Benchmark for C5H12Cl2N2Pd (P212121)

### Volume
| source | value | notes |
|---|---|---|
| r2SCAN+rVV10 | 9.623 Å³/atom | calculated |
| experiment | 10.13 Å³/atom | 150 K, diffraction |